Task: estimate the PBEsol result for monoclinic Fe5Ni [C2/m] (+2.4% uniaxial strain along [010], other dimensions held).
Answer: net moment 2.23 μB per atom

Task: estimate the PBEsol result for 3R-WSe2 [R3m] (at 1 GPa).
Answer: theoretical band gap 0.79 eV
Experiment gives WSe2 (2H) at ambient pressure a band gap of 1.2 eV (indirect, bulk).

Q: What does HSEsol give for FeBO3 [R-3c] (on the lattice of ScBO3)?
A: The largest spin moment on one atom is 4.179 μB.
In the lab, unstrained FeBO3 (R-3c) shows an ordered moment of 4.7 μB (for Fe, at 77 K).

Q: What does PBE+D3(BJ) give for Sn2S3Se [Cm] (Cm order with 42% unlike pairs)?
A: The energy relative to the Cm order with 38% unlike pairs is -0.519 meV/atom.